Computed values

TiAu4Ag [C2/m, #12]; PBEsol; theoretical electronic band gap: 0.00 eV
AgCuSc2Se4 [I-42m], +1.5% uniaxial strain along [001], other dimensions held; r²SCAN; theoretical electronic band gap: 1.51 eV
La2S2Te [Immm, #71]; HSE06; theoretical electronic band gap: 2.75 eV
Sr2AuSb [P4/mmm]; PBEsol+D3(BJ); theoretical electronic band gap: 0.00 eV
CaBi2HfO6 [R3, #146], -2.4% biaxial strain in the (0001) plane; GW (G0W0@r²SCAN); theoretical electronic band gap: 4.42 eV
La3FeBi [R3m, #160], -2% biaxial strain in the (0001) plane; PBEsol; theoretical electronic band gap: 0.00 eV
KAlO2 [P-3m1, #164]; SCAN0; theoretical electronic band gap: 7.47 eV
NaIn2I3 [Immm], -1.5% biaxial strain in the (010) plane; mBJ; theoretical electronic band gap: 2.06 eV
CuAg [P4/nmm, #129]; r²SCAN+D4; theoretical electronic band gap: 0.00 eV
Rb2PdP2 [Cmcm]; DSH (remark: doubtful: the k-points may have missed a band edge, or a crossing of bands); theoretical electronic band gap: 2.25 eV
Si5C3Ge2 [I-4m2], +0.8% biaxial strain in the (001) plane; PBEsol; theoretical electronic band gap: 0.00 eV
ordered Hg0.8Cd0.2Te [I-4m2, #119]; PBEsol; theoretical electronic band gap: 0.00 eV; vs measured: Hg0.8Cd0.2Te (alloy, F-43m): band gap 0.16 eV (298 K, optical absorption)
orthorhombic GeS, +0.8% uniaxial strain along [001]; HSE06; theoretical electronic band gap: 1.71 eV; vs measured: unstrained GeS (Pnma): band gap 1.6 eV
LaAlSe2 [P21/m]; HSE12; theoretical electronic band gap: 1.43 eV
In3Al2As3Bi2 [R3m, #160]; r²SCAN; theoretical electronic band gap: 0.00 eV
In3GaP4 [P3m1]; HISS+SOC; theoretical electronic band gap: 1.67 eV; vs measured: In0.75Ga0.25P (P63mc): band gap 1.6 eV (nanostructure, 10 K, photoluminescence assigned to band-to-band emission)